Calculated properties

In experiments on bulk NbO4Y (monoclinic fergusonite, C2/c), the band gap is 4.55 eV (powder, UV-vis diffuse reflectance). Within DFT-HSE06, the (001) facet of T-NbO4Y (film thickness 13.6 Å) is found to have a calculated E_gap of 5.40 eV. Within HSE12s, I-site Cl (Cl_I) (site 2 of 2) in indium tin iodide (InSnI3) in Cmcm (1 of 18 replaced) is found to have a calculated largest Eg near the Fermi energy of 2.215 eV and a calculated HOMO-LUMO energy gap ΔEHL of 2.215 eV. A 2D sheet of Br2ClIn in C2 (3 layers thick) was studied in HSE06+D3, where its average distance from each atom to its closest neighbor equals 2.612 angstrom, its thickness excluding van der Waals radii equals 16.11 angstrom and its average layer-to-layer distance equals 6.471 angstrom. Within MACE-MPA-0 (machine-learned potential), the W-Mo compound W5Mo4 in I4/mmm is found to have a V/N of 15.9 Å³ per atom. Hf-site Mg (Mg_Hf) in monoclinic HfO2 in P2_1/c (12.5% Mg doping) was studied in DFT-PBEsol, where its total spin magnetic moment of the cell equals 2 Bohr magnetons and its largest local spin magnetic moment μ_spin equals 0.433 Bohr magnetons. Within EAM (force field), ZrTiPd in I4mm (remark: doubtful: it relaxed to a cell whose proportions differ from the given one's by over 8%) is found to have a min. optical phonon freq. at Γ (imag. as negative) of 154.1 1/cm. The (001) facet of cesium protactinium fluoride (Cs2PaF7) in C2/c (film thickness 13.9 Å) was studied in DFT-PBEsol, where its calculated smallest direct gap equals 4.263 eV. Within DFT-HSE06, the (001) facet of cesium titanium telluride (CsTiTe2) in C2/c (film thickness 11.8 Å) is found to have a largest local spin magnetic moment μ_spin of 1.035 Bohr magnetons. Within r2SCAN+D3(BJ), a 2D sheet of S4Sb6Te5 in Cm (1 layer thick) (remark: doubtful) is found to have an ionisation energy of 5.27 eV. The (001) facet of scandium copper selenide (ScCuSe2) in C2/m (film thickness 11.7 Å) was studied in HSE12s, where its ionisation energy equals 5.45 eV. Within DFT-PBEsol, N-site F (F_N) (site 2 of 2) in Al8C3N4 in R-3m (1 of 12 replaced) is found to have a substitution energy of 0.37 eV. The (11-20) facet of hafnium molybdenum nitride (HfMoN2) in P-6m2 (film thickness 5.9 Å) was studied in DFT-r2SCAN, where its E_vac − EF equals 4.01 eV. Within DFT-r2SCAN, Sn substituting for In (site 1 of 3) in Pt3In2 in P63/mmc (1 in 16) is found to have a substitution energy of 0.24 eV. In-site Sn (Sn_In) (site 4 of 8) in ordered InTe0.25Se0.5S0.25 in Pm (1 of 16 replaced) was studied in r2SCAN+D3(BJ), where its substitution energy equals 1.47 eV. Mg2VBr6 in C2/m was studied in r2SCAN+D3(BJ) (remark: doubtful: differences from other cells or methods may come from unequal k-meshes, smearings or other settings), where its effective mass of electrons equals 1.81 m_0. the Mg-Pd-Ag compound Mg3Pd2Ag3 in P-62m was studied in DFT (LDA) (remark: doubtful: it includes the strain energy of another functional's geometry), where its ΔHf equals -0.37 eV per atom. Within HSE06+D3(BJ), a 2D sheet of tungsten tin sulfide (W4SnS10) in Cm (1 layer thick) (remark: doubtful: it includes the strain energy of another functional's geometry) is found to have a ΔHf of -0.62 eV per atom. The (110) surface of Y3Ag2In in P4/mmm (10.2 Å film) was studied in HSE03 (remark: doubtful: it includes the strain energy of another functional's geometry), where its surface formation energy equals 1.02 J/m². Within DFT (LDA), the (11-20) facet of calcium magnesium telluride (Ca4MgTe5) in R-3m (film thickness 8.8 Å) is found to have a calculated smallest direct gap of 1.714 eV. Within DFT-PBEsol, the Rh-Cu-Ni-Pd compound Rh2Cu5NiPd4 in I4mm is found to have a V/N of 12.8 Å³ per atom. Neutral interstitial S (S_i) in BFS in P2_1/m (24 atoms per supercell) was studied in r2SCAN+D3(BJ), where its displacement d_max of the most displaced host atom equals 1.635 angstrom. A (100) slab of Y-Sc-Ga compound YScGa (roughly 8 angstroms thick, using the ordered phase's crystallographic axes, outermost gallium atoms replaced by indium) was studied in DFT-PBEsol, where its electronic density of states near the Fermi level (within about 0.2 eV) equals 1.587 states/eV per atom. Within HISS, CeRhP in I41md is found to have a calculated E_gap of 0.00 eV. Within DFT-PBEsol, the (010) facet of C3NbSi2 in Imm2 (film thickness 9.7 Å) is found to have an electronic density of states near the Fermi level (within about 0.2 eV) of 0.271 states/eV per atom.